With optB88-vdW, we obtain for AgGeBi2Te4 in P2/m, monoclinic (at 2 GPa) an average DOS within approximately ±0.2 eV of the Fermi level of 0.529 states/eV per atom.
With GGA-PBEsol, we obtain for ScZn2Ga in Cmcm, orthorhombic an average DOS within approximately ±0.2 eV of the Fermi level of 0.334 states/eV per atom.
With DFT-LDA, we obtain for Sr3Al2Ge2 in Immm, orthorhombic (-2.25% biaxial strain in the (100) plane, other dimensions held) an average DOS within approximately ±0.2 eV of the Fermi level of 0.294 states/eV per atom.
With GGA-PBEsol, we obtain for CoRhNi4Zn2C2 in I4/mmm, tetragonal an average DOS within approximately ±0.2 eV of the Fermi level of 0.714 states/eV per atom, a GH of 88.18 GPa, a Young's modulus (Voigt–Reuss–Hill average) of 234.5 GPa, a second-order elastic constant C11 of 325.1 GPa, a second-order elastic constant C12 of 211.3 GPa and a second-order elastic constant C13 of 132.1 GPa.
Calculations on BaAs3 in C2/m, monoclinic (-1% uniaxial strain along [001]) with r²SCAN yield an average DOS within approximately ±0.2 eV of the Fermi level of 0.053 states/eV per atom, an energy relative to the unstrained structure of 0.480 meV atom⁻¹ and a σ_uniaxial (tensile > 0) of -0.516 GPa.
With HSE06+D3(BJ), we obtain for Ti3STe5 in P3m1, trigonal (+3% biaxial strain in the (0001) plane) an average DOS within approximately ±0.2 eV of the Fermi level of 0.214 states/eV per atom.
With vdW-DF-cx, we obtain for Lu4ZrAg5 in P4/mmm an average DOS within approximately ±0.2 eV of the Fermi level of 0.782 states/eV per atom.
With r²SCAN, we obtain for Nb2Co3Cu in R-3m, rhombohedral (-2% biaxial strain in the (10-10) plane) an average DOS within approximately ±0.2 eV of the Fermi level of 1.167 states/eV per atom, an energy relative to the unstrained structure of 14.37 meV atom⁻¹ and an average of the two in-plane principal stresses (tension taken as positive) of -9.381 GPa.
Calculations on Zn8AlGa in C2/m, monoclinic (-1% biaxial strain in the (001) plane) with DFT-LDA yield an average DOS within approximately ±0.2 eV of the Fermi level of 0.290 states/eV per atom.
With GGA-PBEsol, we obtain for ScPtCuSn in F-43m, cubic an average DOS within approximately ±0.2 eV of the Fermi level of 0.359 states/eV per atom, a Fermi-surface average of vF of 5.192 10⁵ m/s, a GH of 27.44 GPa, a Young's modulus (Voigt–Reuss–Hill average) of 77.26 GPa, a second-order elastic constant C11 of 146.4 GPa and a second-order elastic constant C12 of 135.9 GPa.
With vdW-DF-C09, we obtain for LaAg4Al3 in R-3m, rhombohedral an average DOS within approximately ±0.2 eV of the Fermi level of 0.385 states/eV per atom.
Calculations on Sc2FeZn4Ge2 in I4/mmm, tetragonal (on the lattice of Sc2FeAl4Ge2) with HSE yield an average DOS within approximately ±0.2 eV of the Fermi level of 0.313 states/eV per atom, a spin polarization near the Fermi level of -13.19 % and a maximum local spin moment of 2.783 Bohr magnetons.
With MS-PBEl, we obtain for WCo4Ti5 in P4/mmm, tetragonal (remark: doubtful: the cells may be in different spin or electronic states, so their differences needn't come from the stated change) an average DOS within approximately ±0.2 eV of the Fermi level of 1.001 states/eV per atom.
With GGA-PBEsol, we obtain for LaTeSe2O in P4/nmm, tetragonal an average DOS within approximately ±0.2 eV of the Fermi level of 0.160 states/eV per atom.
Calculations on Ni3B2 in Immm, orthorhombic (+2% uniaxial strain along [001]) with WC yield an average DOS within approximately ±0.2 eV of the Fermi level of 0.368 states/eV per atom.
Calculations on TaV2 in Fd-3m (on the lattice of TaMo2) with GGA-PBEsol yield an average DOS within approximately ±0.2 eV of the Fermi level of 1.920 states/eV per atom.
Calculations on MoSi4C5 in R3m, rhombohedral (+1% biaxial strain in the (0001) plane) with r²SCAN yield an average DOS within approximately ±0.2 eV of the Fermi level of 0.126 states/eV per atom, an energy relative to the unstrained structure of 3.744 meV atom⁻¹ and an average of the two in-plane principal stresses (tension taken as positive) of 5.541 GPa.
Calculations on NbW3Mo in Fmm2 with r²SCAN yield an average DOS within approximately ±0.2 eV of the Fermi level of 0.413 states/eV per atom.
With revTPSS, we obtain for CrW3C2N2 in P-6m2, hexagonal an average DOS within approximately ±0.2 eV of the Fermi level of 0.363 states/eV per atom.
With TM, we obtain for Ni2Cu3Ag3Al2 in Pm, monoclinic an average DOS within approximately ±0.2 eV of the Fermi level of 0.534 states/eV per atom, a spin polarization near the Fermi level of -23.83 % and a maximum local spin moment of 0.388 Bohr magnetons.
Calculations on Hf4NbC5 in I4/m with OFR2 yield an average DOS within approximately ±0.2 eV of the Fermi level of 0.198 states/eV per atom.
Calculations on tantalum diselenide (TaSe2) in Fmm2, orthorhombic (-2% biaxial strain in the (010) plane) with DFT-LDA yield an average DOS within approximately ±0.2 eV of the Fermi level of 0.817 states/eV per atom and a Fermi-surface average of vF of 2.635 10⁵ m/s.
With r2SCAN+D4, we obtain for In2Sb2Se3Te3 in P2/m, monoclinic an average DOS within approximately ±0.2 eV of the Fermi level of 0.273 states/eV per atom.
With vdW-DF, we obtain for Ta2Se in P4/nmm, tetragonal (-3% biaxial strain in the (001) plane) an average DOS within approximately ±0.2 eV of the Fermi level of 0.716 states/eV per atom.
With r²SCAN, we obtain for LaIrGaSi in Cmcm, orthorhombic an average DOS within approximately ±0.2 eV of the Fermi level of 0.612 states/eV per atom, a GH of 35.75 GPa, a Young's modulus (Voigt–Reuss–Hill average) of 97.06 GPa, a Voigt-Reuss-Hill Poisson ratio ν_VRH of 0.357, a longitudinal sound velocity vl (polycrystalline) of 4.281 km s⁻¹ and a S-wave velocity of the polycrystalline material of 2.017 km s⁻¹.
Calculations on CuInSn6 in R-3, rhombohedral (-3.6% uniaxial strain along [1-100]) with r2SCAN+SOC (remark: doubtful) yield an average DOS within approximately ±0.2 eV of the Fermi level of 0.374 states/eV per atom.
Calculations on Ag2Au5 in R-3m, rhombohedral with OFR2 yield an average DOS within approximately ±0.2 eV of the Fermi level of 0.275 states/eV per atom.
With HSE06+D3(BJ), we obtain for NbPt2SSe5 in P3m1, trigonal (at 1 GPa) an average DOS within approximately ±0.2 eV of the Fermi level of 0.208 states/eV per atom.
With r2SCAN+rVV10, we obtain for ScMnGe in P-62m, hexagonal an average DOS within approximately ±0.2 eV of the Fermi level of 0.577 states/eV per atom, a spin polarization near the Fermi level of -25.39 % and a maximum local spin moment of 3.789 Bohr magnetons.
In experiments on Ti3Cu4 (I4/mmm), the ordered moment is 0.17 μB (single crystal, for Ti, 5 K, single-crystal neutron diffraction). With GGA-PBEsol, we obtain for Ti3Cu4 in I4/mmm, tetragonal an average DOS within approximately ±0.2 eV of the Fermi level of 0.534 states/eV per atom, a spin polarization near the Fermi level of 2.11 % and a maximum local spin moment of 0.256 Bohr magnetons.
With LAK, we obtain for Ba2RuCdO6 in Fm-3m, cubic (on the lattice of Ba2RuZnO6) an average DOS within approximately ±0.2 eV of the Fermi level of 0.516 states/eV per atom, a spin polarization near the Fermi level of 100 % and a maximum local spin moment of 1.523 Bohr magnetons.
Calculations on W2CrTe4Se2 in P3m1, trigonal with TASK yield an average DOS within approximately ±0.2 eV of the Fermi level of 0.328 states/eV per atom, a spin polarization near the Fermi level of 57.42 % and a maximum local spin moment of 3.252 Bohr magnetons.